First-principles data

DFT-r2SCAN gives NbCuLa2O6 in P21/c a mean atomic volume of 14 A^3/atom.

r²SCAN+rVV10 predicts that CsIn4As3Se2 in P-4m2 has a mean atomic volume of 30 A^3/atom.

r²SCAN+rVV10 predicts that Ba5KSiAsO2 in Pmc21 has a mean atomic volume of 30 A^3/atom.

r²SCAN+rVV10 gives EuGe15SiTe31 in P1 a mean atomic volume of 33 A^3/atom.

DFT-r2SCAN predicts that IrHfGe in Pnma has a mean atomic volume of 16 A^3/atom.

DFT-r2SCAN predicts that Mo3Ta2Mg2Si2N10 in P3m1 has a mean atomic volume of 10 A^3/atom.

r²SCAN+rVV10 predicts that tin(IV) selenide in I41/acd has a mean atomic volume of 30 A^3/atom. When SnSe2 (P-3m1) is measured, the volume is 25.73 Å³/atom (diffraction).

DFT-r2SCAN predicts that SrLi2B14 in P4/mbm has a mean atomic volume of 9 A^3/atom.

DFT-r2SCAN predicts that CsTlLa2Th2Ti2O12 in P4mm has a mean atomic volume of 16 A^3/atom.

r²SCAN+U+rVV10 gives Fe3Si4O10(OH)2 in P1 a mean atomic volume of 11 A^3/atom.

DFT-r2SCAN predicts that Ti8C2N in C2/m has a mean atomic volume of 14 A^3/atom.

DFT-r2SCAN gives Hf2BBi2 in R-3m a mean atomic volume of 25 A^3/atom.